Q: What does DFT-PBE give for Sn3SiGe2O12 (space group No. 3) (remark: doubtful)?
A: The hole mass (harmonic mean over directions) is 3.670 m_e.

Task: estimate the TPSS result for Mg2SSe (space group No. 156).
Answer: calculated widest gap near the Fermi level 3.021 eV and calculated gap between filled and empty levels 3.021 eV

Q: What does DFT-PBE give for chalcopyrite copper gallium selenide(110) (9.9 Å thick) (remark: doubtful: it includes the strain energy of another functional's geometry)?
A: The surface energy is 0.30 J/m2.

Q: What does PBE+D3(BJ) give for mercury on the indium site (site 2 of 2) in epsilon-indium monoselenide (1 in every 16 substituted)?
A: The substitution energy is 1.06 eV.

Q: What does SevenNet-0 (machine-learned potential) give for TaWO4 (space group No. 109) (remark: doubtful: it relaxed to a cell whose proportions differ from the given one's by over 8%)?
A: The volume is 12.6 Å³/atom.

Q: What does DFT-PBE give for a neutral vacant strontium site in BaSr2P2O8 (space group No. 166) (periodic cell with 26 atoms)?
A: The calculated widest gap near the Fermi level is 5.225 eV and the calculated gap between filled and empty levels is 0.000 eV.

Q: What does DFT (r2SCAN) give for orthorhombic calcium titanium oxide(001) (space group No. 62) (5.3 Å thick)?
A: The electron affinity is 2.84 eV.

Task: estimate the BLYP result for BaAl2P2(11-20) (space group No. 194) (7.9 Å thick).
Answer: surface energy 0.56 J/m2

Q: What does HSE06@PBE give for InGa5N6 (space group R3)?
A: The calculated band gap is 2.59 eV.

Q: What does DFT-PBE give for GaBAl4N6 (space group No. 8)?
A: The electron effective mass is 0.32 m_e.

Q: What does PW91 give for CdSb-type zinc monoarsenide(010) (7.3 Å thick)?
A: The calculated smallest direct gap is 1.182 eV.

Task: estimate the DFT-PBEsol result for a neutral Li interstitial in beta-Si3N4 (space group P63/m) (42-atom cell).
Answer: calculated widest gap near the Fermi level 4.122 eV and calculated gap between filled and empty levels 0.000 eV
In the lab, undoped Si3N4 (amorphous) shows a band gap of 5.0 eV (stoichiometric).

Task: estimate the DFT-PBEsol result for TiTa (space group No. 65).
Answer: density of states within about 0.2 eV of the Fermi level 1.807 states/eV per atom and mean Fermi velocity 3.482 10⁵ m/s

Q: What does DFT (r2SCAN) give for a neutral Al-on-As antisite in InAlAsP (space group Pmm2) (32-atom cell)?
A: The calculated widest gap near the Fermi level is 0.390 eV and the calculated gap between filled and empty levels is 0.000 eV.

Task: estimate the DFT-PBE result for vanadium on the tin site (site 1 of 2) in Sn2Si6C7Ge (space group No. 156) (x_V = 16.7%) (remark: doubtful).
Answer: net spin moment of the cell 0.000 μB, largest spin moment on one atom 0.000 μB and spin polarisation near the Fermi level 28.84 %

Q: What does DFT-PBE give for Zr3Te2S (space group No. 155)?
A: The volume is 22.2 Å³/atom.

Q: What does DFT (LDA) give for an ultrathin sheet of Hf2ZrS5Te?
A: The ionization potential is 5.41 eV.

Q: What does MACE-MPA-0 (machine-learned potential) give for Y3Ag2 (space group No. 127)?
A: The lowest optical phonon at the zone centre (negative if imaginary) is 31.41 cm⁻¹.

Task: estimate the PET-OMAD-S (machine-learned potential) result for HfGeTe4 (space group No. 36).
Answer: volume 28.3 Å³/atom
Measurements on it find a volume of 29.03 Å³/atom (290 K, diffraction).

Task: estimate the TPSS result for bismuth on the germanium site in SnGeO4 (space group No. 65) (1 in every 4 substituted).
Answer: calculated widest gap near the Fermi level 0.553 eV and calculated gap between filled and empty levels 0.000 eV

Q: What does MACE-MPA-0 (machine-learned potential) give for RbLi2H3(11-20) (space group No. 164) (5.0 Å thick) (remark: doubtful: the cells may differ in a second way, such as a distortion that only some of them made, so their differences needn't come from the stated change)?
A: The surface energy is 0.10 J/m2.

Q: What does MACE-MPA-0 (machine-learned potential) give for a neutral vacant oxygen site (10-fold site) in NbZrO4 (space group No. 115) (relative to the pure elements, supercell of 24 atoms)?
A: The formation energy is 5.34 eV.

Q: What does DFT-PBEsol give for Sn2PbS2Se (space group Cmcm)?
A: The density is 6.452 g/cm³, the mean distance to the nearest neighbour is 2.875 Å, the lattice constant a is 5.876 Å, the lattice constant b is 17.53 Å, the lattice constant c is 5.874 Å and the mean distance from Pb to its 6 nearest neighbours is 2.955 Å.

Q: What does DFT-PBE give for tetragonal zirconium dioxide(100) (21.7 Å thick)?
A: The surface energy is 0.88 J/m2.
Experimentally, ZrO2 (tetragonal, P42/nmc) has a mean surface energy of 0.9 J/m² (nanostructure, surface enthalpy, nanocrystalline samples, area from XRD crystallite size, oxide melt solution calorimetry).

Task: estimate the PBE+D3(BJ) result for a sheet of HfZrTiSe6 (space group Cm) (1 layer) (remark: doubtful).
Answer: work function 5.26 eV

Task: estimate the rVV10 result for IrPd2NiGe2 (space group No. 11) (remark: doubtful: it includes the strain energy of another functional's geometry).
Answer: formation energy -0.29 eV/atom

Q: What does DFT-PBEsol give for Sc3Y2N5 (space group No. 139)?
A: The calculated band gap is 0.00 eV.

Task: estimate the MACE-MPA-0 (machine-learned potential) result for S substituting for N (site 1 of 5) in Zr5HfCN5 (space group P3m1) (1 in 15).
Answer: substitution energy 1.64 eV

Task: estimate the r²SCAN+SOC result for a (010) film of CaZrSi2 (about 8 Å thick (on the ordered crystal's own axes)).
Answer: work function 3.67 eV

Task: estimate the DFT-PBEsol result for titania (space group No. 154).
Answer: density 2.244 g/cm³, lattice constant a 5.713 Å, lattice constant c 6.274 Å and mean distance from Ti to its 4 nearest neighbours 1.808 Å
When TiO2 (rutile, P42/mnm) is measured, the density is 4.25 g/cm³ (synthetic).

Task: estimate the DFT (LDA) result for Ca2VTaO6 (space group No. 123).
Answer: density of states within about 0.4 eV of the Fermi level 0.274 states/eV per atom, spin polarisation near the Fermi level 46.21 % and largest spin moment on one atom 1.374 μB

Q: What does revPBE give for AgW (space group No. 221)?
A: The density of states within about 0.4 eV of the Fermi level is 1.121 states/eV per atom and the energy of mixing from W and Ag in the Im-3m structure is 1182 meV/atom.